First-principles data

MACE-MPA-0 (machine-learned potential) gives Cd2RhW [Fm-3m, #225] a formation energy of 0.70 eV/atom.

LDA (VWN)+U gives a sheet of CoCl2 (+4% uniaxial strain along a shortest lattice vector, other dimensions held) a net magnetic moment of 1.00 μB/atom.

PBE+D3(BJ) predicts that B4N3P [P-6m2, #187] has a calculated band gap of 0.27 eV.

GFN1-xTB (tight binding) gives Al3P2As [Imm2, #44] (remark: without LO-TO splitting) a highest zone-center phonon frequency of 402 cm-1.

GGA-PBE predicts that ZrTiC2 [R-3m] (remark: doubtful: it includes the strain energy of another functional's geometry) has a formation energy of -0.85 eV/atom.

LDA gives Cd2Sb2Te5 [P-3m1, #164] (+1.5% strain applied along the [11-20] axis) a calculated band gap of 0.00 eV.

RPBE gives Mg2Sn2As3 [R3m] a density of states within about 0.2 eV of the Fermi level of 0.308 states/eV per atom.

GGA-PBEsol predicts that SnCa2PBr3 [P4/mmm, #123] (+0.75% strain applied along the [100] axis) has a calculated band gap of 0.00 eV.

MACE-MPA-0 (machine-learned potential) gives Ga3Lu [Pm-3m, #221] a longitudinal speed of sound in a polycrystal of 3.901 km/s, a transverse speed of sound in a polycrystal of 2.269 km/s and an elastic Debye temperature of 282.7 K. As measured, it has a Debye temperature of 232 K (cubic AuCu3-type, single crystal, calorimetric, specific heat).

r²SCAN predicts that Zn2PdAu [Fm-3m, #225] has a density of states within about 0.2 eV of the Fermi level of 0.305 states/eV per atom and a mean Fermi velocity of 11.72 10⁵ m/s.

HSE06@PBE gives LuOI [P4/nmm] a calculated smallest direct gap of 4.505 eV.

MACE-MPA-0 (machine-learned potential) predicts that TiAs [Fm-3m, #225] has a longitudinal speed of sound in a polycrystal of 5.878 km/s, a transverse speed of sound in a polycrystal of 3.450 km/s and an elastic Debye temperature of 443.4 K.

GGA-PBE predicts that HfFe5Sn2Ge2 [Cm] (+1% biaxial strain in the (100) plane) has a volume of 16.5 Å³/atom.

GGA-PBEsol predicts that Rh6WTa [P4/mmm, #123] (lattice fixed to that of TaWCo6) has a mean distance to the nearest neighbour of 2.512 Å and a mean distance from the Rh site to its 12 nearest neighbours of 2.521 Å.

PET-OMat-S (machine-learned potential) predicts that AlGa2In2Sb5 [R3m, #160] has a lowest optical phonon at the zone centre (negative if imaginary) of 26.12 cm⁻¹.

rigid-ion Morse (force field) predicts that SnSiGeO6 [P1, #1] ((010) in-plane biaxial strain of +1.6%) has a volume of 16.7 Å³/atom.

PET-OMAD-S (machine-learned potential) gives Sn3Si7C2 [P3m1] a formation energy of 0.77 eV/atom.

GGA-PBE predicts that Na2CuSbI6 [P4/m, #83] has a formation energy of -0.64 eV/atom.

HSE06@PBE predicts that ordered GaTe0.5Se0.5 [R3m, #160] ((0001) in-plane biaxial strain of -2.25%) has a calculated band gap of 1.09 eV. As measured, GaTe0.5Se0.5 (alloy, monoclinic, C2/m) has a band gap of 1.8 eV (nanostructure, photoluminescence).

GGA-PBE gives FePd4 [R-3m] a net magnetic moment of 0.81 μB/atom.

GGA-PBEsol gives ZnNaO4 [P2/m, #10] a mean distance from the Zn site to its 6 nearest neighbours of 2.093 Å.

PBEsol+D3 gives ordered In0.5Ga0.5N [P3m1, #156] (at 9 GPa) a lowest optical phonon at the zone centre (negative if imaginary) of 95.96 cm⁻¹.

GGA-PBEsol predicts that SnVS4 [Cmmm, #65] (at 1.5 GPa) has a density of states within about 0.2 eV of the Fermi level of 0.388 states/eV per atom, a spin polarisation near the Fermi level of 64.10 % and a largest spin moment on one atom of 1.066 μB.

GGA-PBE gives VTi3O8 [P-4m2, #115] (-1.5% strain applied along the [001] axis) a volume of 11.4 Å³/atom.

CHGNet 0.3.0 (machine-learned potential) predicts that β-HgS [F-43m, #216] has a volume of 27.0 Å³/atom. Measurements on it find a volume of 25.05 Å³/atom (diffraction).

GGA-PBEsol gives MoWO5 [C2/m, #12] (C2/m site ordering, fraction of unlike pairs = 86%) a volume of 13.1 Å³/atom.

HSE06@PBE predicts that Zr2CaSrO6 [Pmm2, #25] has a calculated smallest direct gap of 5.570 eV.

revPBE predicts that VCaSrO4 [I4mm, #107] (-2.4% strain applied along the [001] axis) has a density of states within about 0.2 eV of the Fermi level of 0.357 states/eV per atom, a spin polarisation near the Fermi level of 84.96 % and a largest spin moment on one atom of 0.741 μB.

r²SCAN predicts that RuGe2 [Cmce, #64] has a longest distance from Ge to its first shell of neighbours of 3.064 Å.

GGA-PBEsol predicts that CdRe6GeC2 [P4/mmm, #123] has a formation energy of 0.54 eV/atom.

PET-OMat-S (machine-learned potential) gives CdNiS2 [Fd-3m] (remark: without LO-TO splitting) a highest zone-center phonon frequency of 271 cm-1.

SevenNet-l3i5 (machine-learned potential) predicts that HoCs3Br6 [Fm-3m, #225] has an elastic constant C11 of 29.63 GPa, an elastic constant C12 of 3.61 GPa and an elastic constant C44 of -0.61 GPa.